DFT results

When AuSn (P63/mmc) is measured, the volume is 22.35 Å³/atom (diffraction).
Q: What does DFT (PBEsol) give for AuSn intermetallic in No. 62?
A: The volume is 21.4 Å³ per atom.